Calculations on ordered Mg₁.₅Zn₀.₅GeO₄ (Cm, No. 8) with GGA-PBEsol yield a static relative permittivity of 19.5.
Calculations on Al₂SnO₅ (Cmcm, No. 63) with GGA-PBEsol yield a static relative permittivity of 13.7.
Calculations on ordered Ga₀.₄Al₀.₆P₀.₆As₀.₄ (R3m, No. 160) (-1% biaxial strain in the (0001) plane) with GGA-PBEsol yield a static relative permittivity of 11.9.
With GGA-PBEsol, we obtain for 8H-ZnS (-0.8% biaxial strain in the (11-20) plane) a static relative permittivity of 8.9. Experiment gives unstrained ZnS (F-43m) a static permittivity of 8.9 (300 K, oscillator fit to infrared reflectivity).